We ran PBE on the (100) surface of ZrNiSi2 [Pmn21] (5.8 Å film) and found that its near-Fermi-level density of states (DOS, window half-width ≈ 0.2 eV) is 0.645 states/eV per atom. When Zn substituting for Ni in IrCo2NiAl4 [P4/mmm] (1 in 4) is calculated with PBEsol, the substitution energy is 1.46 eV. When the (100) surface of Ni2GeNb [Pmmn] (8.0 Å film) is calculated with PBE, the near-Fermi-level density of states (DOS, window half-width ≈ 0.2 eV) is 1.031 states/eV per atom. When the (111) surface plane of alpha-Li2O (10.7 Å thick) is calculated with PBEsol, the E_vac − E_CBM is 0.99 eV. We ran MACE-MPA-0 (machine-learned potential) on VFe2CoN [Pmmm, #47] and found that its average volume per atom is 10.7 Å^3/atom. We ran rev-vdW-DF2 on a substitutional indium impurity at the germanium site (site 3 of 6) in Ge6SiC [P3m1, #156] (sublattice concentration 1/24) (remark: doubtful: it includes the strain energy of another functional's geometry) and found that its substitution energy is 0.95 eV. We ran PBE+D3(BJ) on a 2D sheet of As4P3I3 [Cm, #8] (2 ML) (remark: doubtful) and found that its VBM depth below vacuum is 5.24 eV. We ran PBE+D3(BJ) on In2SeS [R3m, #160] and found that its mh* (harmonic average over directions) is 0.214 m_e. When the (100) surface plane of rutile VO2 (9.1 Å thick) is calculated with PBEsol, the mean distance to the closest neighbouring atom is 1.829 angstrom, the slab thickness d between the centres of the outermost atoms is 8.769 angstrom and the separation of the closest pair of atoms is 1.748 angstrom. When a sheet of SnSb2Te4 [R-3m] (2 layers) is calculated with LDA, the VBM depth below vacuum is 4.92 eV. When a substitutional bismuth impurity at the cadmium site (site 1 of 3) in BeCd3Zn2S6 [P3m1, #156] (sublattice concentration 1/9) is calculated with PBEsol (remark: doubtful: the moment doesn't fit the electron count, so bands are partly filled on this k-mesh), the net magnetic moment of the simulation cell (spin only) is 0.876 μB and the maximum local spin moment is 0.198 μB. When CuTaS3 [Pnma, #62] is calculated with PBEsol, the cell length a is 9.390 angstrom, the lattice parameter b is 3.474 angstrom, the unit cell dimension c is 11.70 angstrom, the mass per unit volume is 5.931 g/cm³, the mean distance to the closest neighbouring atom is 2.271 angstrom and the separation of the closest pair of atoms is 2.258 angstrom. Experimentally, it has a = 9.49, b = 3.53, c = 11.82 Å (diffraction, on the paper's own axes). When a substitutional niobium impurity at the tantalum site in C15 TaCo2 [Fd-3m, #227] (sublattice concentration 1/8) is calculated with LDA, the near-Fermi-level density of states (DOS, window half-width ≈ 0.4 eV) is 1.484 states/eV per atom and the maximum local spin moment is 0.001 μB. We ran LDA on the (111) surface plane of CaF2-type CoSi2 (18.6 Å thick) (remark: doubtful: it includes the strain energy of another functional's geometry) and found that its surface energy γ is 1.81 J m-2. When a substitutional silicon impurity at the phosphorus site (site 1 of 5) in Ga3Al3P5As [P3m1, #156] (5% Si substitution) is calculated with PBEsol (remark: doubtful: the moment doesn't fit the electron count, so bands are partly filled on this k-mesh), the net magnetic moment of the simulation cell (spin only) is 0.540 μB and the maximum local spin moment is 0.061 μB. When Li2SiGeO5 [Cc] is calculated with LDA, the CBM effective mass is 0.57 m_e. When Bi substituting for Ti (site 1 of 3) in NbTi3O8 [Pmm2] (1 in 6) is calculated with r2SCAN, the substitution energy is 5.24 eV. We ran SevenNet-0 (machine-learned potential) on the (11-20) surface plane of TiMoC2 [R-3m, #166] (7.6 Å thick) and found that its surface energy γ is 2.64 J m-2. When a neutral aluminum-on-gallium antisite in InGaAl2O6 [R3, #146] (40-atom supercell, referenced to the pure elements) is calculated with PBEsol, the formation energy E_f is -2.93 eV. When a 2D sheet of Bi2Sb2SeTe5 [C2/m, #12] (2 ML) is calculated with PET-MAD-S 1.6+D3(BJ) (machine-learned potential), the cleaving energy is 0.34 J m-2. When a neutral In vacancy in chalcopyrite AgInSe2 [I-42d] (32-atom cell, from the pure elements) is calculated with PBE+D3(BJ) (remark: doubtful: it includes the strain energy of another functional's geometry), the formation energy E_f is 3.38 eV. When the (10-10) surface plane of PtSeTe [P-3m1, #164] (6.8 Å thick) is calculated with PBEsol, the near-Fermi-level density of states (DOS, window half-width ≈ 0.2 eV) is 0.176 states/eV per atom. We ran LDA on Pd4S [P-421c, #114] and found that its cell length a is 5.069 angstrom, its unit cell dimension c is 5.495 angstrom, its mass per unit volume is 10.77 g/cm³, its mean distance to the closest neighbouring atom is 2.328 angstrom and its separation of the closest pair of atoms is 2.328 angstrom. Measurements on Pd4S (P-421c) find a = 5.115, c = 5.59 Å (tetragonal, Pd4Se type) and a density of 10.27 g/cm³ (single crystal, 298 K). We ran PET-OMAD-S (machine-learned potential) on TiMoN2 [P-6m2, #187] and found that its average volume per atom is 9.6 Å^3/atom. We ran LDA on a neutral boron interstitial in C15b CaMgNi4 (simulation box of 24 atoms) and found that its near-Fermi-level density of states (DOS, window half-width ≈ 0.4 eV) is 0.801 states/eV per atom. We ran HSE06 on the (11-20) surface plane of HfTiCo2Sb2 [R3m, #160] (6.3 Å thick) and found that its computed bandgap is 0.52 eV. When Ti9Se2 [Pbam, #55] is calculated with PBEsol, the average volume per atom is 16.0 Å^3/atom. We ran PET-OMat-S (machine-learned potential) on the (11-20) surface plane of Mg2AsI [P3m1, #156] (8.2 Å thick) and found that its surface energy γ is 0.40 J m-2. We ran HSE06@PBE on the (010) surface plane of GeSiO4 [P21/c, #14] (4.3 Å thick) and found that its E_vac − E_CBM is 5.08 eV. We ran PBE on the (110) surface of diamond cubic Si [Fd-3m] (5.8 Å film, hydrogen-capped) and found that its distance between the slab's top and bottom atomic planes, not counting H is 3.823 angstrom and its minimum pair distance r_min (H atoms omitted) is 2.354 angstrom. When a substitutional gold impurity at the cadmium site in wurtzite CdS (sublattice concentration 1/18) is calculated with PBE+D3 (remark: doubtful: the moment doesn't fit the electron count, so bands are partly filled on this k-mesh), the computed max. energy gap near EF is 0.749 eV and the computed gap between the highest occupied and lowest unoccupied levels is 0.000 eV. Experiment gives undoped CdS (P63mc) a band gap of 2.5 eV. We ran PBE on the (110) surface plane of TiMoN [I41md, #109] (5.9 Å thick) (remark: doubtful: it includes the strain energy of another functional's geometry) and found that its surface energy γ is 2.80 J m-2.